In the lab, CdGeP2 (I-42d) shows an electronic permittivity of 9.85 (chalcopyrite). Within HSE06+D3, chalcopyrite CdGeP2 (I-42d) is found to have a high-frequency dielectric constant of 9.67.

thenardite (Na2SO4) (Fddd) (on the r2SCAN+rVV10 structure) was studied in DFT (r2SCAN), where its high-frequency dielectric constant equals 2.21.

orthorhombic calcium metatantalate (CaTa2O6) (Pnma) was studied in BLYP, where its high-frequency dielectric constant equals 4.84.

siderite (FeCO3) (R-3c) (on the r2SCAN+rVV10 structure) was studied in hybrid DFT (HSE06) (remark: on the structure from r²SCAN+rVV10), where its high-frequency dielectric constant equals 3.25.

In the lab, CuI (F-43m) shows an electronic permittivity of 4.84. gamma-copper iodide (F-43m) was studied in RPBE, where its high-frequency dielectric constant equals 6.02.

In experiments on InI (Cmcm), the electronic permittivity is 7.7. Within PBE+D3, orthorhombic indium(I) iodide (InI) (Cmcm) is found to have a high-frequency dielectric constant of 10.0.

As measured, LiI (Fm-3m) has an electronic permittivity of 3.8. Within r2SCAN+rVV10 with independent particles and G0W0's gap, cubic lithium iodide (LiI) (Fm-3m) (after r2SCAN+rVV10 structural relaxation) is found to have a high-frequency dielectric constant of 3.72.

When TeO2 (P41212) is measured, the electronic permittivity is 5.38 (alpha, tetragonal paratellurite, single crystal, along c, 300 K, FT-IR reflectance). α-tellurium dioxide (P41212) was studied in r2SCANh, where its high-frequency dielectric constant equals 4.71.

In experiments on CsF (Fm-3m), the electronic permittivity is 2.17 (square of refractive index, labelled sodium D line). B1 cesium fluoride (r²SCAN-relaxed geometry) was studied in hybrid DFT (HSE06) (remark: on the structure from r²SCAN), where its high-frequency dielectric constant equals 2.22.

As measured, BPO4 (I-4) has an electronic permittivity of 2.7 (tetragonal I-4, single crystal, in the basal plane, 300 K, FTIR reflectivity). cristobalite-type boron phosphate was studied in DFT-LDA, where its high-frequency dielectric constant equals 2.66.

Measurements on Ge (Fd-3m) find an electronic permittivity of 16.2 (diamond). Within DFT (r2SCAN), α-germanium is found to have a high-frequency dielectric constant of 17.5.

monoclinic Bi2Mo2O9 (P21/c) (at the r2SCAN+D4 geometry) was studied in DFT (r2SCAN), where its high-frequency dielectric constant equals 4.96.

Measurements on CuBr (F-43m) find an electronic permittivity of 4. Within HSEsol, gamma-cuprous bromide (F-43m) is found to have a high-frequency dielectric constant of 4.38.

Within hybrid DFT (HSE06), inverse spinel cobalt gallate (Imma) (r²SCAN-relaxed geometry) (remark: on the structure from r²SCAN) is found to have a high-frequency dielectric constant of 3.90.

Within HSE06+D3, orthorhombic praseodymium scandate is found to have a high-frequency dielectric constant of 4.28.

Experimentally, SrO (Fm-3m) has an electronic permittivity of 3.46 (rocksalt). rocksalt strontia (Fm-3m) was studied in DFT (PBEsol), where its high-frequency dielectric constant equals 3.87.